We ran PET-OMat-S (machine-learned potential) on C2 Si1 V1 (space group P6<sub>3</sub>mc) and found that its bulk modulus is 191 GPa. We ran r2SCAN on YLuTa<sub>2</sub>O<sub>8</sub> (yttrium lutetium tantalum oxide) (space group C2) ((001) in-plane biaxial strain of -2.4%) and found that its calculated band gap is 4.46 eV. When C2 O10 Si3 (space group C2) is calculated with MACE-MPA-0 (machine-learned potential), the volume is 15.6 Å³ per atom. We ran PET-MAD-S 1.6 (machine-learned potential) on As2 F12 Li1 Na1 (space group R-3m) (4.5 GPa) and found that its volume is 13.1 Å³ per atom. We ran PBEsol on Re1 S2 Te2 V1 (space group Pm) (fixed MoReS<sub>2</sub>Te<sub>2</sub> cell) and found that its density of states within about 0.4 eV of the Fermi level is 0.553 states/eV per atom. When TiVO4 (space group I-4m2) is calculated with LDA, the magnetic moment is 0.16 μB per atom. We ran PBE on AuGaSe<sub>2</sub> (gold gallium selenide) (space group R3m) and found that its elastic Debye temperature is 135.2 K. When ordered Si<sub>0.5</sub>Ge<sub>0.25</sub>Sn<sub>0.25</sub> (space group Cm) (uniaxially strained by -1% along [100]) is calculated with MACE-MPA-0 (machine-learned potential), the volume is 24.2 Å³ per atom. When MnS (manganese sulfide) (space group P6<sub>3</sub>/mmc) is calculated with PBEsol, the largest spin moment on one atom is 3.773 μB. In the lab, MnS (Fm-3m) shows an ordered moment of 4.54 μB (powder, for Mn, 4.2 K, neutron diffraction). When intermetallic Ru<sub>11</sub>Rh (space group Amm2) ((010) in-plane biaxial strain of -2.4%) is calculated with r²SCAN+D3(BJ), the volume is 13.0 Å³ per atom. When CaCoSi<sub>2</sub>O<sub>6</sub> pyroxene (uniaxially strained by +1% along [010]) is calculated with PBEsol, the largest spin moment on one atom is 2.606 μB, the energy relative to the unstrained cell is 0.338 meV/atom and the uniaxial stress, positive in tension is 1.242 GPa. As measured, unstrained CaCoSi2O6 (C2/c) has an ordered moment of 3.3 μB (for Co, neutron powder diffraction). When Y<sub>3</sub>AlN<sub>4</sub> (yttrium aluminum nitride) (space group P3m1) (fixed In<sub>3</sub>AlN<sub>4</sub> cell) is calculated with HSEsol, the calculated band gap is 3.11 eV. We ran PBEsol on MgCd2ZnO4 (space group Pm) (+2% uniaxial strain along [001]) and found that its electron effective mass is 0.14 electron masses. We ran PBEsol on Pb<sub>2</sub>BiNbO<sub>6</sub> (lead bismuth niobium oxide) (space group P4/mmm) (remark: doubtful: it includes the strain energy of another functional's geometry) and found that its formation energy is -1.50 eV per atom. We ran PBE on intermetallic ZrCoAl (space group Amm2) and found that its largest spin moment on one atom is 0.000 μB. We ran PBE on Mo1 Si1 (space group Pm-3m) and found that its formation energy is -0.10 eV per atom.